First-principles data

crystal & space group & system & theory & remark & highest optical phonon frequency at Γ [1/cm] & observed \\
\hline
cubic BaZrO₃ & - & at 3 GPa & rigid-ion Morse (force field) & without LO-TO splitting & 847 & BaZrO3 (cubic perovskite, Pm-3m) at ambient pressure: highest zone-centre phonon 516 cm⁻¹ (single crystal, infrared reflectivity with Kramers-Kronig analysis) \\
VTiSi & F-43m & - & MACE-MPA-0 (machine-learned potential) & without LO-TO splitting & 366 & - \\
Pt2Ga3 & P-3m1 & - & PBE & without LO-TO splitting & 209 & - \\
NiSi₂ & Fm-3m & - & PBEsol & without LO-TO splitting & 330 & - \\